Computed values

We ran rev-vdW-DF2 on rhombohedral PbSnCS (space group R3m) and found that its unit cell dimension a is 3.671 Å, its c-axis lattice parameter is 24.98 Å, its crystallographic density D<sub>x</sub> is 6.321 g/cm³ and its average nearest-neighbor distance ⟨d<sub>NN</sub>⟩ is 2.413 Å.
We ran MACE-MPA-0 (machine-learned potential) on monoclinic NaBiO<sub>2</sub> (space group P2<sub>1</sub>/m) and found that its ΔE<sub>f</sub> is -1.41 eV atom⁻¹.
We ran DFT-PBEsol on rock-salt GeSe (space group Fm-3m) and found that its unit cell dimension a is 5.561 Å, its crystallographic density D<sub>x</sub> is 5.855 g/cm³ and its average nearest-neighbor distance ⟨d<sub>NN</sub>⟩ is 2.781 Å. Experimentally, GeSe (Fm-3m) has a = 5.73 Å (high-temperature cubic B1). Experimentally, GeSe (orthorhombic, Pnma) has a density of 5.6 g/cm³ (298 K).
We ran DFT-PBE on pyrochlore In<sub>2</sub>Si<sub>2</sub>O<sub>7</sub> and found that its computed E<sub>g</sub>^dir is 2.268 eV.
When HfZrW2S8 (space group C2/m) is calculated with DFT-PBE, the volume is 20.5 Å3/atom.
When hcp Mg (space group P63/mmc) is calculated with DFT-r2SCAN, the volume is 22.4 Å3/atom. Measurements on it find a volume of 23.24 Å³/atom (diffraction).
When InGaS2 (space group P-3m1) (-0.75% biaxial strain in the (0001) plane) is calculated with PBE+D3(BJ), the softest optical mode frequency at q = 0 (negative if unstable) is 22.84 cm-1.
When NbTi3O8 (space group C222) is calculated with DFT-PBE, the longest O–X distance (X = first-shell neighbor) is 2.022 Å.
We ran vdW-DF2 on monoclinic Ti<sub>3</sub>VB<sub>4</sub> (space group Pm) (+3% equibiaxial strain in (001), other strain components zero) and found that its density of states within about 0.2 eV of the Fermi energy is 0.583 states/eV per atom, its E<sub>strained</sub> − E<sub>unstrained</sub> is 29.02 meV/atom and its mean in-plane stress (negative in compression) is 13.03 GPa.
We ran PET-OMat-S (machine-learned potential) on TiNb2N3 (space group P-3m1) and found that its ΔE<sub>f</sub> is -1.21 eV atom⁻¹.
We ran PET-OMat-S (machine-learned potential) on HoN (space group Fm-3m) and found that its incompressibility is 161 GPa.
We ran DFT-r2SCAN on cubic BaZrO<sub>3</sub> (space group Pm-3m) ([001] axis strained uniaxially by +1.5%) and found that its electron effective mass is 0.52 mₑ.
When monoclinic MgCdZn<sub>2</sub>O<sub>4</sub> (space group Pm) is calculated with DFT-r2SCAN, the volume is 12.9 Å3/atom.
When monoclinic FeNiP<sub>2</sub>I<sub>2</sub> (space group Pm) (under 6 GPa) is calculated with DFT-PBEsol, the volume is 17.3 Å3/atom.
When TiTaAl2 (space group C2/m) (-1.5% uniaxial strain along [010]) is calculated with DFT-PBEsol, the computed E<sub>g</sub> is 0.00 eV.
We ran DFT-PBEsol on tetragonal Ga<sub>5</sub>P<sub>4</sub>Sb (space group I-4m2) and found that its unit cell dimension a is 3.940 Å, its c-axis lattice parameter is 27.86 Å, its crystallographic density D<sub>x</sub> is 4.565 g/cm³ and its average nearest-neighbor distance ⟨d<sub>NN</sub>⟩ is 2.394 Å.
We ran DFT-PBEsol on MoSi2-type Au<sub>2</sub>Al (space group I4/mmm) and found that its ΔE<sub>f</sub> is -0.35 eV atom⁻¹. In the lab, Au2Al (γ) shows a formation enthalpy of -104.7 kJ/mol.
We ran MACE-MPA-0 (machine-learned potential) on cubic Fe (space group Im-3m) (relaxed from bcc) and found that its incompressibility is 204 GPa. In the lab, it shows a bulk modulus of 167 GPa (α (bcc), 300 K).
We ran DFT-PBE on tetragonal CoPtNi<sub>2</sub>Al<sub>4</sub> (space group I4/mmm) (biaxially strained by -1.5% in the (001) plane) and found that its magnetization M is 0.12 μB per atom.
We ran Stillinger-Weber (force field) on coloradoite (HgTe) (+1.6% [110] uniaxial strain, lateral dimensions fixed) (remark: without LO-TO splitting) and found that its ω<sub>max</sub>(Γ) is 168 cm-1. Experimentally, HgTe (zinc blende, F-43m) has a highest zone-centre phonon of 116 cm⁻¹ (film, 1.5 K, resonant Raman scattering).
We ran MACE-MPA-0 (machine-learned potential) on tetragonal CaCuO<sub>2</sub> (space group P4/mmm) (biaxially strained by +3.6% in the (001) plane) and found that its E<sub>strained</sub> − E<sub>unstrained</sub> is 36.65 meV/atom and its mean in-plane stress (negative in compression) is 12.67 GPa.
We ran revPBE on MgSiO3 (space group Ibam) and found that its electron effective mass is 0.50 mₑ.
When cubic Ba<sub>2</sub>ZnWO<sub>6</sub> (space group Fm-3m) is calculated with DFT-PBEsol, the unit cell dimension a is 8.089 Å, the crystallographic density D<sub>x</sub> is 7.778 g/cm³, the average nearest-neighbor distance ⟨d<sub>NN</sub>⟩ is 2.135 Å, the d<sub>min</sub>(O–first shell) is 1.930 Å and the longest O–X distance (X = first-shell neighbor) is 2.114 Å. In experiments on it, a = 8.122 Å (experimental value quoted from Iwakura et al.).
We ran MACE-MPA-0+D3(BJ) (machine-learned potential) on tetragonal AgO<sub>4</sub>I (space group I-42m) (biaxially strained by -1% in the (001) plane) (remark: doubtful: it relaxed to a cell whose proportions differ from the given one's by over 8%) and found that its volume is 17.0 Å3/atom. In the lab, unstrained AgO4I (I41/a) shows a volume of 14.51 Å³/atom (diffraction).
When tetragonal Ga<sub>3</sub>As<sub>2</sub>Sb (space group I-4m2) is calculated with PET-MAD-S 1.6 (machine-learned potential), the incompressibility is 58 GPa.
When tetragonal LaMn<sub>4</sub>Zn<sub>8</sub> (space group I4/mmm) is calculated with DFT-PBE, the computed E<sub>g</sub> is 0.00 eV.
When an atomically thin sheet of Al<sub>4</sub>TeSe<sub>2</sub>S is calculated with DFT-r2SCAN, the softest optical mode frequency at q = 0 (negative if unstable) is 63.25 cm-1.
We ran PBE+D3(BJ) on hexagonal BiTeCl (space group P6<sub>3</sub>mc) (biaxially strained by +2% in the (0001) plane) and found that its unit cell dimension a is 4.329 Å, its c-axis lattice parameter is 12.15 Å, its crystallographic density D<sub>x</sub> is 6.265 g/cm³, its average nearest-neighbor distance ⟨d<sub>NN</sub>⟩ is 3.002 Å, its d<sub>min</sub>(Bi–first shell) is 2.985 Å and its longest Bi–X distance (X = first-shell neighbor) is 3.035 Å. As measured, BiTeCl (hexagonal layered low-pressure phase, P63mc) has a = 4.245, c = 12.399 Å (single crystal, single-crystal XRD).
When alpha-Zn<sub>3</sub>P<sub>2</sub> (biaxially strained by -2% in the (100) plane) is calculated with PBE0@PBE, the computed E<sub>g</sub> is 1.52 eV. Measurements on unstrained Zn3P2 (P42/nmc) find a band gap of 1.5 eV (300 K, direct).
When monoclinic MgMn<sub>7</sub>Cr<sub>4</sub>O<sub>16</sub> (space group C2) is calculated with PBE+U, the ΔE<sub>f</sub> is -2.26 eV atom⁻¹.
When orthorhombic Ta<sub>2</sub>W<sub>3</sub>MoN<sub>6</sub> (space group Amm2) is calculated with PET-MAD-S 1.6 (machine-learned potential), the volume is 10.3 Å3/atom.
We ran MACE-MPA-0+D3(BJ) (machine-learned potential) on trigonal Mg<sub>3</sub>H<sub>4</sub>O<sub>5</sub> (space group P-3m1) (+2.4% [1-100] uniaxial strain, lateral dimensions fixed) and found that its E<sub>strained</sub> − E<sub>unstrained</sub> is 2.929 meV/atom and its uniaxial tensile stress (negative in compression) is 4.547 GPa.